First-principles data

| formula | space group | system | experimental value | functional | calculated least direct gap [eV] |
|---|---|---|---|---|---|
| Ba$_6$SbB$_3$S$_{12}$ | P2$_1$/c, monoclinic | - | - | PBE0 | 4.12 |
| tetragonal SrMoO$_4$ | - | using the r²SCAN-relaxed structure | - | evGW0 | 6.58 |
| tetragonal Zn$_3$P$_2$ | - | using the r²SCAN-relaxed structure | band gap = 1.51 eV (300 K) | LC-ωPBE | 5.41 |
| c-Zr3N4 | I-43d | on the r2SCAN structure | band gap = 1.6 eV (cubic Th3P4 type, direct; spectroscopy combined with theory, soft X-ray spectroscopy) | QSGW with the vertex | 1.85 |